DFT results

We ran r2SCAN+SOC on ZrNbGa4 [P6/mmm] and found that its mean atomic volume is 16.7 Å³/atom.

We ran DFT (PBEsol) on Al2B3As3Sb2 [Imm2] and found that its mean atomic volume is 18.9 Å³/atom.

We ran HSE06 hybrid DFT on MgAg2GeSe4 [I-42m] and found that its mean atomic volume is 26.0 Å³/atom.

When ScNiO3 [Pnma] (spins ferromagnetic) is calculated with DFT (PBEsol), the mean atomic volume is 9.4 Å³/atom.

We ran MACE-MPA-0 (machine-learned potential) on SrCoCdGa2 [P4/mmm] and found that its mean atomic volume is 21.8 Å³/atom.

We ran r2SCAN meta-GGA on Pb5Si4C3 [Pm] (at 1 GPa) and found that its mean atomic volume is 22.7 Å³/atom.

We ran DFT-LDA on litharge (plumbous oxide) (-2% uniaxial strain along [110]) and found that its mean atomic volume is 18.7 Å³/atom. Measurements on unstrained PbO (P4/nmm) find a volume of 19.65 Å³/atom (30 K, diffraction).

We ran rev-vdW-DF2 on HgSbAs [C2/m] and found that its mean atomic volume is 27.2 Å³/atom.

When strontium orthogermanate [I4/mmm] is calculated with r2SCAN meta-GGA, the mean atomic volume is 13.0 Å³/atom.

When CsUTiTe5 [Pmma] (+0.8% biaxial strain in the (001) plane) is calculated with r2SCAN meta-GGA, the mean atomic volume is 35.5 Å³/atom.

When Na2Nb2Se3Te [P3m1] is calculated with HSE06 hybrid DFT, the mean atomic volume is 21.3 Å³/atom.

When PbCd4S5 [R3m] is calculated with DFT (PBEsol), the mean atomic volume is 26.5 Å³/atom.

When NiAs-type BaO [P63/mmc] (-3% biaxial strain in the (10-10) plane) is calculated with DFT (PBEsol), the mean atomic volume is 19.6 Å³/atom.

When MoZn [I4/mmm] (-1% biaxial strain in the (100) plane) is calculated with r2SCAN meta-GGA, the mean atomic volume is 14.7 Å³/atom.

We ran EAM (force field) on Fe6CoAl [P4/mmm] and found that its mean atomic volume is 12.0 Å³/atom.

When Al3S4 [C2/m] is calculated with r2SCAN+D4, the mean atomic volume is 17.3 Å³/atom.

We ran optPBE-vdW on InAl4N2P3 [R3m] (+2% biaxial strain in the (0001) plane) and found that its mean atomic volume is 18.3 Å³/atom.

When SrIn6Zn4 [P-6m2] is calculated with DFT (PBEsol), the mean atomic volume is 22.5 Å³/atom.

When Mn23C6 [Fm-3m] (at 3 GPa) is calculated with DFT (PBEsol) (remark: doubtful), the mean atomic volume is 9.2 Å³/atom. As measured, Mn23C6 (Fm-3m) at ambient pressure has a volume of 10.25 Å³/atom (298 K, diffraction).

We ran r2SCAN+D3(BJ) on WMo2Se6 [P-6m2] (+1.5% biaxial strain in the (0001) plane) and found that its mean atomic volume is 21.6 Å³/atom.

When Mg2PbZnTe4 [Pm] (+0.5% uniaxial strain along [100]) is calculated with r2SCAN meta-GGA, the mean atomic volume is 34.2 Å³/atom.

We ran r2SCAN+rVV10 on Sn2ZrS4Te2 [P-3m1] and found that its mean atomic volume is 26.0 Å³/atom.

We ran HSE06+D3 on GaScN2 [P-3m1] and found that its mean atomic volume is 12.0 Å³/atom.

We ran MACE-MPA-0 (machine-learned potential) on In3CuAl3Ge2 [P-62m] and found that its mean atomic volume is 20.1 Å³/atom.